Simulation summary

Within DFT-r2SCAN, a (171)-oriented surface of Al<sub>12</sub>Pt (Cmmm, orthorhombic) is found to have a work function φ of 4.27 eV.
InLaSi (Imma, orthorhombic) was studied in DFT-r2SCAN, where its net magnetic moment μ equals 0.00 μB/atom.
Within DFT-r2SCAN, GaN: GaN with 1 F, 1 O and 2 H added, and 1 Ga and 1 N removed, in charge state −1, structure 92f3f2 is found to have an energy relative to the starting structure of -0.53 eV.
PbInO2Cl (I4mm) was studied in rev-vdW-DF2, where its V/N equals 18.5 Å³ per atom.
Within DFT-r2SCAN, BeRh<sub>2</sub>Si (P2<sub>1</sub>, monoclinic) is found to have an E<sub>form</sub> of -0.71 eV per atom.
GePtZr (Pnma, orthorhombic) (compare: structure) was studied in DFT (LDA), where its volume in the local-density approximation equals 16.44 Å³ per atom and its E<sub>f</sub> (LDA) equals -1.072 eV per atom. In experiments on GePtZr (Pnma), the volume is 16.91 Å³/atom (295 K, diffraction).
Within PBEsol line-up and work functions (HSE06 valence edge cancels), La on AlP-capped GaAs(110) (cap thickness: 2 atomic layers) is found to have a pinning factor S of 0.18.
Within r²SCAN+rVV10, aluminum orthoarsenate (R32, rhombohedral) is found to have an electron DOS mass of 0.65 m_0, a minimum directional electron effective mass of 0.65 m_0, a maximum directional electron effective mass of 0.67 m_0, an energy separation to the next conduction band at the CBM of 1.83 eV, a hole DOS mass of 19.99 m_0 and a m<sub>h</sub>* along the lightest direction of 14.04 m_0.